Computed values

PbBr₂ in P3̄m1, No. 164, 2D sheet, 2 ML by PBE0@PBE => theoretical smallest direct gap 4.354 eV; vs observed: bulk PbBr2 (Pnma): optical gap 3.97 eV (8 K, polarized reflectance)
In₂AlSbAs₂ in P3m1, No. 156, (112̄0) surface, 6.6-Å-thick slab by PBE+D3(BJ) => theoretical smallest direct gap 0.582 eV
TlBiS2 in R-3m, (11-20) surface, 8.2 Å film by DFT-PBEsol => theoretical smallest direct gap 1.458 eV; vs observed: bulk TlBiS2 (R-3m): band gap 0.4 eV
Cd2ZnCl6 in C2/m, sheet, 2 layers by HSE06@PBE => theoretical smallest direct gap 5.160 eV
TiO2 in P3221 by DFT-HSE06 => theoretical smallest direct gap 5.161 eV; vs observed: TiO2 (anatase, I41/amd): smallest direct gap 3.5 eV
K2NiF4-type Ba₂PbO₄, (001) surface, 13.4-Å-thick slab by revPBE+D3(BJ) => theoretical smallest direct gap 1.364 eV
InP, (110)-oriented slab, around 8 Å in thickness by DFT-r2SCAN => theoretical smallest direct gap 1.520 eV
M'-YTaO₄ in P2/c, No. 13, (010) surface, 16.6-Å-thick slab by HSE06@PBE => theoretical smallest direct gap 6.141 eV; vs observed: bulk YTaO4 (C2/c): optical gap 5.0 eV (single crystal, absorption edge from Tauc plots of polarized transmittance)